formula & space group & system & expt. & theory & remark & result \\
\hline
trigonal ordered Mg0.5Zn0.5Te & P3m1, #156 & - & - & PBEsol & - & hole effective mass (harmonic mean over directions) 0.300 m_e \\
columbite titanium(IV) oxide & - & uniaxial [010] strain of +2%, laterally clamped & - & PBEsol & - & average nearest-neighbor distance 1.875 angstrom; minimum distance from O to its nearest neighbors 1.875 angstrom; longest O bond length in the first coordination shell 2.118 angstrom \\
tetragonal zinc tungsten oxide & I4_1/a, #88 & - & - & HSE06@PBE & - & computed bandgap energy 3.78 eV \\
K3FeF6 & Fm-3m & - & - & PBE+U & - & average volume per atom 17.8 Å3/atom \\
hexagonal niobium monoarsenide & P6_3/mmc, #194 & - & - & PBEsol & - & frequency of the lowest Γ-point optical mode (negative values denote imaginary frequencies) 190.5 1/cm \\
rhombohedral ordered InP0.5As0.5 & R3m, #160 & -1.2% (0001) biaxial strain & - & GFN1-xTB (tight binding) & - & average volume per atom 26.9 Å3/atom \\
t-hafnium dioxide & - & - & HfO2 (phase not stated): static permittivity 25 (bulk value) & r²SCAN & - & static k value 126.9 \\
monoclinic Hg3S2Te & C2, #5 & +3.6% biaxial strain parallel to (100), zero out-of-plane strain & - & GW (G0W0@PBE) & - & computed bandgap energy 1.41 eV \\
InGaPAs & P3m1 & -3% uniaxial strain along [0001], other dimensions held & - & GLLB-SC & - & computed minimum vertical band gap 0.746 eV \\
trigonal VHfSSe3 & P3m1, #156 & uniaxial [11-20] strain of +2%, laterally clamped & - & PBE+D3(BJ) & - & DOS within ~0.2 eV of EF 0.312 states/eV per atom; spin polarisation in the vicinity of the Fermi level 70.45 %; maximum site-projected spin moment 1.208 Bohr magnetons; energy relative to the unstrained structure 2.815 meV/atom; longitudinal stress in uniaxial tension (+) or compression (−) 2.155 GPa \\
cubic perovskite rubidium magnesium trifluoride & - & - & - & LDA+U & - & static k value 5.8 \\
orthorhombic ordered In0.5Al0.5As0.5Sb0.5 & Pmm2, #25 & -1.2% (001) biaxial strain & - & PET-MAD-S 1.6 (machine-learned potential) & - & frequency of the lowest Γ-point optical mode (negative values denote imaginary frequencies) 58.41 1/cm \\
BaMnGe & P4/nmm & -2.4% biaxial strain in the (001) plane & - & PBE & - & lattice strain Δd/d0 of the (001) planes 3.660 % \\
ReTe2 & P63/mmc & - & - & r²SCAN & - & DOS within ~0.2 eV of EF 0.806 states/eV per atom \\
Fe3Pd4Ni2Si3 & P-3m1 & - & - & MACE-MPA-0 (machine-learned potential) & - & heat of formation -0.25 eV atom⁻¹ \\
ordered HfVS1.5Se2.5 & - & nanosheet, same cell size and shape as Hf2Sn2S3Se5 & - & PBEsol & - & work function φ 5.71 eV \\
jacutingaite-type Pd2HgSe3 & - & - & - & optB86b-vdW & doubtful: it includes the strain energy of another functional's geometry & heat of formation -0.31 eV atom⁻¹ \\
PbZnTe2 & I4/mcm & - & - & PBE & - & average volume per atom 28.9 Å3/atom \\
hexagonal CoCu & P6_3/mmc, #194 & - & - & r²SCAN & - & length of lattice vector a 2.475 angstrom; c-axis length 8.490 angstrom; crystallographic density Dx 9.034 g cm⁻³; average nearest-neighbor distance 2.475 angstrom \\
monoclinic LaTa3O9 & C2/m, #12 & under uniaxial strain of +2% in the [010] direction & unstrained LaTa3O9 (Pnma): volume 12.11 Å³/atom (diffraction) & SevenNet-0 (machine-learned potential) & - & average volume per atom 14.5 Å3/atom \\
monoclinic Li2NiTiS4 & P2/m, #10 & - & - & PBEsol & - & DOS within ~0.2 eV of EF 0.501 states/eV per atom; spin polarisation in the vicinity of the Fermi level -22.54 %; maximum site-projected spin moment 0.263 Bohr magnetons \\
cubic perovskite barium titanium oxide & - & -1.2% (111) biaxial strain & - & PBE & - & energy relative to the unstrained structure 4.699 meV/atom; average in-plane stress (tensile positive) -4.562 GPa \\
rhombohedral PbB2SnO6 & R-3, #148 & - & - & MACE-MPA-0 (machine-learned potential) & - & frequency of the lowest Γ-point optical mode (negative values denote imaginary frequencies) 78.56 1/cm \\
tetragonal VTaC2 & P4/mmm, #123 & - & - & PBEsol & - & DOS within ~0.2 eV of EF 0.493 states/eV per atom; average vF 5.294 10⁵ m/s; G_VRH 228.0 GPa; E_Hill 555.3 GPa; elastic stiffness c11 630.6 GPa; elastic stiffness c12 237.5 GPa \\
trigonal ordered ZrS0.5Se0.5Te & P3m1, #156 & - & - & LDA & doubtful & DOS within ~0.2 eV of EF 0.261 states/eV per atom \\
LaYAl2O6 & R32 & +0.75% biaxial strain in the (10-10) plane & - & PBE0@PBE & doubtful: the cells may differ in a second way, such as a distortion that only some of them made, so their differences needn't come from the stated change & computed minimum vertical band gap 6.924 eV \\
hcp Ni & P63/mmc & - & Ni (Fm-3m): bulk modulus 187.6 GPa (0 K) & r²SCAN & - & K0 210 GPa \\
Ge4SeTe3 & C2/m & at 4 GPa & - & r²SCAN & - & computed bandgap energy 0.00 eV \\
cubic aluminium nitride & F-43m, #216 & - & band gap 5.4 eV (zincblende, 298 K) & HSE06 & - & computed bandgap energy 4.67 eV \\
trigonal LiFeS2 & P-3m1, #164 & sheared by +5.4% between the [0001] and [1-100] axes & - & LDA & - & magnetization M 0.24 μB per atom \\
orthorhombic GeTaCSn & Pmm2, #25 & - & - & PBEsol & - & average volume per atom 19.2 Å3/atom \\
tetragonal TaMo2W4Al & P4/mmm, #123 & - & - & MACE-MPA-0 (machine-learned potential) & - & G_VRH 93.61 GPa; E_Hill 253.3 GPa; elastic stiffness c11 422.8 GPa; elastic stiffness c12 227.3 GPa; elastic stiffness c13 222.7 GPa; elastic stiffness c33 396.0 GPa \\